DFT results

PbCdTeO6 (space group P-31c) was studied in r2SCAN, where its volume equals 12.8 Å³ per atom. Within r²SCAN+rVV10, RaHgTe2 (space group I4/mcm) is found to have a volume of 34.7 Å³ per atom. BaPtZn (space group P6_3/mmc) was studied in r2SCAN, where its volume equals 26.1 Å³ per atom. Within r2SCAN, Sc2Hf3CN4 (space group Cmcm) is found to have a volume of 11.7 Å³ per atom. Co3Ni2 (space group P4_132) was studied in r2SCAN, where its volume equals 10.9 Å³ per atom. Within r2SCAN, TlZn8Co15S32 (space group R-3m) is found to have a volume of 16.1 Å³ per atom. Within r2SCAN, La2SnO (space group P4/nmm) is found to have a volume of 26.7 Å³ per atom. Within r2SCAN, RbHf2Ti2N5 (space group R-3m) is found to have a volume of 12.3 Å³ per atom. Within r2SCAN, NbNi6Al (space group P63/mmc) is found to have a volume of 11.5 Å³ per atom. Cs2HfO3 (space group Cmce) was studied in r²SCAN+rVV10, where its volume equals 23.9 Å³ per atom. Within r2SCAN, CeSmN2 (space group I4_1/amd) is found to have a volume of 16.2 Å³ per atom. Within r2SCAN, inverse spinel Mg2SnO4 (space group Imma) is found to have a volume of 11.5 Å³ per atom. Within r²SCAN+rVV10, Mg7Zn8AlOF31 (space group Cmm2) is found to have a volume of 11.0 Å³ per atom. Within HSE06, HfSnO3 (space group P2_1/c) is found to have a volume of 15.8 Å³ per atom. AgSbO3 (space group Fd-3m) was studied in r2SCAN, where its volume equals 13.6 Å³ per atom. Measurements on AgSbO3 (Fd-3m) find a volume of 13.44 Å³/atom (298 K, diffraction). Within r²SCAN+rVV10, LiTlMgZnS4 (space group I-4) is found to have a volume of 22.0 Å³ per atom.